DFT results

ordered In$_{0.5}$Al$_{0.5}$Se [I4/mcm]; r2SCAN+rVV10; energy of formation -0.83 eV per atom
Ta3NbO4(AsO4)4 [P21]; an optimally tuned hybrid (PBE-based, with a spin-orbit correction); computed excess of the least direct gap over the band gap, by the optimally tuned hybrid 0.00 eV
Heusler AlVCo$_{2}$(211) surface; r²SCAN; work function 4.12 eV
MgVO3 [P-1], no spin; r²SCAN; volume 9.8 Å³ per atom [measured: MgVO3 (Cmmm): volume 13.88 Å³/atom (diffraction)]
dicalcium germanide [Pnma]; r²SCAN; net moment 0.00 μB per atom
TaPaC$_{2}$(110) surface [Pnma]; r²SCAN; surface energy 2.56 J/m²
Sn$_{4}$TiO$_{10}$ [P$\bar{1}$]; r²SCAN; shear modulus 102 GPa; Young's modulus 264 GPa
Ti$_{3}$Hf$_{3}$C$_{5}$O [Cm]; r²SCAN; bulk modulus 230 GPa
Hf2Ti4N5 [C2/m]; r²SCAN; shear modulus 147 GPa; Young's modulus 364 GPa
BaCuAl4Si2 [R-3m]; r²SCAN; density 3.63 g/cm³; energy above competing phases 26 meV/atom; cohesive energy 3.99 eV/atom; states at Fermi level 0.22 per eV per atom
Al$_{7}$Si$_{4}$As$_{7}$ [P3m1]; r²SCAN; net moment 0.00 μB per atom
titanium trisulfide [P2$_{1}$/m]; r2SCAN+rVV10; volume 18.6 Å³ per atom [measured: volume 18.12 Å³/atom (293 K, diffraction)]
SnZnRb$_{2}$Te$_{4}$ [I$\bar{4}$2m]; r2SCAN+rVV10; net moment 0.00 μB per atom
CuYLaPO$_{2}$ [P6$_{3}$mc]; r²SCAN; density 5.92 g/cm³; energy above competing phases 21 meV/atom; cohesive energy 6.07 eV/atom
Na7Ga9S16 [P1], start: r²SCAN; G₀W₀@r2SCAN; least direct gap by G0W0 from r2SCAN 4.34 eV; excess of the least direct gap over the band gap by G0W0 from r2SCAN 0.59 eV
Ru$_{3}$Si$_{4}$ [I4$_{1}$22]; r²SCAN; density 6.77 g/cm³; energy above competing phases 227 meV/atom; cohesive energy 5.77 eV/atom; states at Fermi level 0.55 per eV per atom